{"formula": "cotunnite-type SnCl2", "sg": "Pnma", "xc": "HSE06", "calculated least direct gap [eV]": 3.48, "measured": "band gap = 3.9 eV"}
{"formula": "K2TeI6", "sg": "P21/c, monoclinic", "xc": "HSE06", "calculated least direct gap [eV]": 2.44}
{"formula": "DySCl", "sg": "Pmmn, orthorhombic", "xc": "HSE06", "remark": "4f levels left out", "calculated least direct gap [eV]": 3.79}
{"formula": "Na3PS4", "sg": "I-43m", "xc": "HSE06", "calculated least direct gap [eV]": 3.39, "measured": "Na3PS4 (P-421c): band gap = 4.05 eV (powder, UV-vis diffuse reflectance)"}